cesium cobalt fluoride (CsCo2F7) in P4/mmm by r2SCAN+U fit to orders, Monte Carlo -> T_N (fit to magnetic configurations) 391 K
MoBr2Cl in Cmc21 by r2SCAN+rVV10 -> ρ_calc 4.76 g/cm^3, ΔE vs. competing phases 5 meV per atom, E_coh 3.50 eV per atom
CsGeBr3 in Amm2 by HSE -> calculated band gap 1.5 eV
NbOF3 in C2 by HSE -> calculated band gap 5.7 eV
tantalum rhenium nitride (TaReN) in P4/nmm by r²SCAN -> ρ_calc 17.48 g/cm^3, E_coh 7.54 eV per atom, DOS at E_F 0.386 per eV per atom
potassium manganese selenide (KMnSe2) in I-4m2 by GGA-PBE -> largest atomic magnetic moment 3.63 μ_B, magnetization 0.43 T, Fermi-level spin polarization magnitude 100 %, energy of the lowest non-ferromagnetic order relative to the ferromagnetic state 46 meV per magnetic atom
LiSr4CuO4(CO3)2 in I-42m by r²SCAN -> E_f -2.3 eV per atom
yttrium silver tin selenide (Y3Ag3Sn2Se8) in R-3m by HSE -> calculated band gap 0.7 eV
γ-MnO(OH) in P21/c by r2SCAN+U -> E_f -1.7 eV per atom [measured: formation enthalpy -577 kJ/mol (monoclinic, 298 K)]
Bi2InGaO6 in Cm by vdW-DF3-opt2 -> magnetic moment per atom 0.0 μB per atom
EuIF in R-3m by r2SCAN+rVV10 -> E_f -2.9 eV per atom
niobium manganese silicide (NbMnSi) in P-62m by GGA-PBE -> modulus of elasticity in shear 110.2 GPa, modulus of elasticity 276 GPa
sodium manganese iron fluoride (NaMnFeF7) in Cc by r2SCAN+U (remark: the magnetic order is undecided) -> largest atomic magnetic moment 4.06 μ_B, magnetization 0.08 T, energy of the lowest non-ferromagnetic order relative to the ferromagnetic state -50 meV per magnetic atom
sodium thallium fluoride (NaTlF4) in Cmmm by HSE -> calculated minimum direct band gap 5.19 eV, ρ_calc 5.42 g/cm^3, ΔE vs. competing phases -24 meV per atom
barium lead beryllium oxide (BaPbBeO4) in Pnma by r²SCAN -> calculated band gap 1.9 eV
ThTiF8 in Pm by r2SCAN+rVV10 -> magnetic moment per atom 0.0 μB per atom
mercury cadmium oxide (Hg4CdO5) in C2 by r2SCAN+rVV10 -> E_f -0.6 eV per atom
Ce-In-Bi compound Ce2In5Bi in I4/mmm by r²SCAN -> E_f -0.6 eV per atom
vanadium oxide (VO2) in Fd-3m by GGA-PBE -> cell volume per atom 23 A^3/atom [measured: VO2 (P21/c): volume 9.79 Å³/atom (diffraction)]
titanium chloride (TiCl3) in C2/c by r2SCAN+U -> ρ_calc 2.80 g/cm^3, ΔE vs. competing phases 74 meV per atom [measured: TiCl3 (hexagonal): density 2.64 g/cm³ (298 K)]
Cs3Co2O5Br in P3m1 by r2SCAN+U -> magnetic moment per atom 0.0 μB per atom
cerium copper cobalt oxide (CeCu3Co4O12) in Im-3 by r2SCAN+U -> largest atomic magnetic moment 0.31 μ_B, magnetization 0.03 T, Fermi-level spin polarization magnitude 38 %, energy of the lowest non-ferromagnetic order relative to the ferromagnetic state 9 meV per magnetic atom
MgGeTeO6 in P312 by r²SCAN -> E_f -1.8 eV per atom
NaPS3 in R-3 by HSE -> calculated minimum direct band gap 1.89 eV, ρ_calc 2.58 g/cm^3, ΔE vs. competing phases 288 meV per atom